DFT results

We ran PBE on CdZnSSe (space group Pmc2₁) and found that its computed electronic band gap is 1.08 eV. Experimentally, Cd0.5Zn0.5S0.5Se0.5 (wurtzite, P63mc) has a band gap of 2.43 eV (film, 300 K, optical transmission).

We ran optB88-vdW on SnSiO₄ (space group C2) and found that its CBM effective mass is 0.62 mₑ.

When Ca₆SnGeO₂ (space group P4/mmm) is calculated with PBE+D3(BJ), the bulk modulus B is 62 GPa.

When a sheet of Cr2PbGeI2 (+0.5% biaxial strain in its plane) is calculated with PBEsol, the maximum spin magnetic moment on a single atom is 3.632 μ_B.

When Ga₃AlSe₆ (space group R3) is calculated with PBEsol, the cell volume per atom is 21.1 Å³ per atom.

When HfZrSi2O8 (space group I-4) is calculated with PBE, the mh* (harmonic average over directions) is 1.545 mₑ.

We ran PET-OMat-S (machine-learned potential) on Mg₃Sn₂Se₂Te₃ (space group I4mm) (under 2 GPa) and found that its cell volume per atom is 26.2 Å³ per atom.

When NaBiF₆ (sodium hexafluorobismuthate) (space group Fm3̄m) is calculated with PBEsol, the low-frequency dielectric constant is 3.8.

When Mn₄GaAlB₄ (space group Cmmm) (ε_biax = +1% in the (010) plane) is calculated with MACE-MPA-0 (machine-learned potential), the energy relative to the unstrained structure is 2.077 meV/atom and the average in-plane stress (tensile positive) is 3.590 GPa.

When InGaAlP3 (space group P3m1) is calculated with PBE0, the computed electronic band gap is 2.36 eV.

When TaNb₂VC₂ (space group Cm) (+2.4% uniaxial strain parallel to [100]) is calculated with r2SCAN, the D(E) averaged from about 0.2 eV below to about 0.2 eV above EF is 0.311 states/eV per atom, the energy relative to the unstrained structure is 4.218 meV/atom and the uniaxial stress σ (positive in tension) is 4.787 GPa.

We ran PBE on GaNb₂AsS₄ (space group P3̄m1) and found that its cell volume per atom is 19.8 Å³ per atom.

When SnPb₈Si (space group Cm) is calculated with r2SCAN, the cell volume per atom is 38.7 Å³ per atom.

When Cd₃MnSe₄ (space group Pmm2) is calculated with MACE-MPA-0 (machine-learned potential), the ΘD (elastic) is 174.7 K.

We ran RPBE on InAlO₃ (space group Pm3̄m) and found that its cell volume per atom is 10.5 Å³ per atom.

When open-framework Si (Si24) (space group Cmcm) (-1.5% biaxial strain in the (001) plane) is calculated with PBE, the lowest zone-centre optic mode frequency (negative when imaginary) is 56.82 cm⁻¹.

We ran GFN1-xTB (tight binding) on Ga₂Al₄SbAs₅ (space group P3m1) and found that its cell volume per atom is 23.1 Å³ per atom.

We ran PBE on MoFeNi₂ (space group P4/mmm) and found that its lattice parameter along the a axis is 2.582 angstrom, its unit-cell parameter c is 7.388 angstrom, its theoretical density is 9.073 g/cm^3 and its mean nearest-neighbour distance is 2.540 angstrom.

When anti-K2NiF4-type Ca₄P₂O is calculated with LDA (remark: doubtful), the ε∞ (isotropic average) is 8.090 and the n_avg (long-wavelength limit, mean over directions) is 2.844.

When AuZn₄Al₅ (space group Cm) is calculated with PET-OMat-S (machine-learned potential), the G_VRH is 17.09 GPa, the Hill-averaged Young's modulus is 47.33 GPa, the isotropic Poisson ratio (VRH) is 0.385, the longitudinal sound speed in the polycrystalline material is 4.039 km s⁻¹, the shear sound speed (polycrystalline) is 1.748 km s⁻¹ and the ΘD (elastic) is 225.9 K.

When RuNiSi₄ (space group R3̄m) is calculated with PBEsol, the lattice parameter along the a axis is 3.862 angstrom, the unit-cell parameter c is 19.38 angstrom, the theoretical density is 5.416 g/cm^3, the mean nearest-neighbour distance is 2.352 angstrom, the shortest Ni–neighbor distance in the first coordination shell is 2.325 angstrom and the longest Ni–neighbour distance in the first coordination sphere is 2.364 angstrom.

When Mg₂GaAl₃O₈ (space group Cm) (+0.75% uniaxial strain parallel to [010]) is calculated with PBEsol, the lattice parameter along the a axis is 16.86 angstrom, the lattice constant b is 3.136 angstrom, the unit-cell parameter c is 5.370 angstrom, the theoretical density is 3.851 g/cm^3, the mean nearest-neighbour distance is 1.905 angstrom and the shortest Al–neighbor distance in the first coordination shell is 1.760 angstrom.

When BeZn2SSe2 (space group P3m1) is calculated with PET-OMat-S (machine-learned potential) (remark: without LO-TO splitting), the highest phonon wavenumber at q = 0 (without LO–TO splitting) is 520 cm⁻¹.

We ran PBEsol on MnBO₃ (space group R3̄) and found that its formation energy per atom is -2.06 eV atom⁻¹.